Within GFN1-xTB (tight binding), B5N4Sb [Imm2] (remark: without LO-TO splitting) is found to have a highest zone-center phonon frequency of 1021 cm-1.
zincblende MgTe was studied in DFT (r2SCAN) (remark: without LO-TO splitting), where its highest zone-center phonon frequency equals 238 cm-1. In the lab, MgTe (phase not stated) shows a zone-centre TO phonon of 235 cm⁻¹ (300 K, Raman spectroscopy).
Pb4STe3 [C2/m] was studied in DFT (PBEsol) (remark: without LO-TO splitting), where its highest zone-center phonon frequency equals 158 cm-1.
Within DFT (r2SCAN), ThCr2Si2-type SrRh2As2 (+1.2% strain applied along the [001] axis) (remark: without LO-TO splitting) is found to have a highest zone-center phonon frequency of 246 cm-1.
anti-CdI2-type Ti2O (-1% strain applied along the [1-100] axis) was studied in HISS (remark: without LO-TO splitting), where its highest zone-center phonon frequency equals 517 cm-1.
ScNb2Mn3 [P4/mmm] was studied in hybrid DFT (HSE06) (remark: without LO-TO splitting), where its highest zone-center phonon frequency equals 233 cm-1.
NbAs [I41md] (+2% biaxial strain in the (110) plane, other dimensions held) was studied in vdW-DF3-opt2 (remark: without LO-TO splitting), where its highest zone-center phonon frequency equals 257 cm-1. In the lab, NbAs (I41md) shows a highest zone-centre phonon of 268 cm⁻¹ (at room temperature, by Raman spectroscopy, on a single crystal).
Ca3GeF2 [Cmcm] was studied in PET-MAD-S 1.6 (machine-learned potential) (remark: without LO-TO splitting), where its highest zone-center phonon frequency equals 451 cm-1.
Within DFT (PBEsol), ordered AlSnSe1.5S0.5 [Fmm2] (remark: without LO-TO splitting) is found to have a highest zone-center phonon frequency of 436 cm-1.
BaAu2Ni [R-3m] was studied in hybrid DFT (HSE06) (remark: without LO-TO splitting), where its highest zone-center phonon frequency equals 186 cm-1.
Within DFT (r2SCAN), In4N2PAs [Pm] (+2.25% shear strain between [010] and [001]) (remark: without LO-TO splitting) is found to have a highest zone-center phonon frequency of 499 cm-1.
chalcopyrite CuInS2 [I-42d] (under biaxial strain of +1% in the (001) plane) was studied in DFT (r2SCAN) (remark: without LO-TO splitting), where its highest zone-center phonon frequency equals 315 cm-1. When unstrained CuInS2 (I-42d) is measured, the highest zone-centre phonon is 328 cm⁻¹ (infrared spectroscopy).